Computed values

According to MACE-MPA-0 (machine-learned potential), Ba4Mg3 in I4/mmm (remark: without LO-TO splitting) has a highest phonon wavenumber at q = 0 (without LO–TO splitting) of 173 cm^-1.
At the DFT-r2SCAN level, FrRbCu2Te2(010) in Cm (4.3 Å thick layer) shows an electron affinity of 2.3 eV.
At the r2SCAN+D3(BJ)+SOC level, SrMg2Zn2In2(11-20) in R-3m (4.6 Å thick layer) shows an E_vac − E_F of 3.7 eV.
At the DFT-HSE06 level, ZrRhAs in F-43m shows an incompressibility of 167 GPa.
According to PBE0, V_O^{×} in double perovskite Ba2CdTeO6 (calculated in a cell of 30 atoms) (remark: doubtful) has a theoretical maximum bandgap in the neighbourhood of the Fermi energy of 1.214 eV. When undoped Ba2CdTeO6 (I4/m) is measured, the band gap is 3.3 eV (powder, diffuse reflectance).
At the HISS level, an atomically thin sheet of BaBi2O4 in R-3m (1L) shows a VBM depth below vacuum of 5.3 eV.
At the DFT-r2SCAN level, VHf2SeS5 in Cm shows a highest spin magnetic moment among all atomic sites of 1.183 Bohr magnetons.
According to BEEF-vdW, SrLa4Se5(110) in I4/mmm (12.1 Å thick layer) (remark: doubtful: it includes the strain energy of another functional's geometry) has a γ_surf of 0.5 J m⁻².
At the SevenNet-0 (machine-learned potential) level, ordered Hf0.5Ti0.5O2 in P2/c (remark: doubtful: the cells may differ in a second way, such as a distortion that only some of them made, so their differences needn't come from the stated change) shows an average volume per atom of 11 A^3/atom.
According to DFT-r2SCAN, Lu_Sc in ScNi2Al2 in P4/nmm (substitution level 1/8) has an a-axis lattice constant of 3.818 Å, a cell parameter along the c axis of 10.34 Å, an average distance from the impurity site to the 16 nearest atoms of 3.092 Å and a ΔV/V (per-atom volumes) of 0.494 %.
At the DFT (LDA) level, AuAg2In4 in P-1 shows a near-Fermi-level density of states (DOS, window half-width ≈ 0.4 eV) of 0.391 states/eV per atom.
At the r2SCAN+D3(BJ) level, a sheet of NbCoTe2 in Cmce (2 layers) shows an energy of cleavage of 0.5 J m⁻².